DFT results

compound	symmetry	system	theory	remark	volume [Å³ per atom]	expt.
BaCa4Bi2O2	#25	-	r²SCAN	-	26.4	-
Cs2CaCl2I2	#139	+3% uniaxial strain parallel to [100]	r²SCAN	-	41.9	-
ordered Sn0.5Ge0.5O2	#47	-	MACE-MPA-0+D3(BJ) (machine-learned potential)	-	11.1	-
LiFeBr4	#82	-	AM05	-	37.0	-
L12 FePt3	#221	-	MEAM (force field)	not the ground state	14.2	volume 14.42 Å³/atom (diffraction)
La3As2Bi	P-3m1	-	vdW-DF3-opt2	-	31.2	-
TaMoCoPt	#2	-	HISS	-	14.3	-
CaLa2Li3	#123	-	r2SCAN+SOC	-	30.5	-
LaFeSi3	#107	-	r²SCAN	-	17.0	-
B3 beryllium telluride	-	-0.75% uniaxial strain parallel to [110]	CAM-B3LYP	-	22.4	-
Sn7Si	R3m	+1.5% biaxial strain in the (11-20) plane	GFN1-xTB (tight binding)	-	33.0	-
HfZrTa2Si2	I4mm	-	TM	-	17.7	-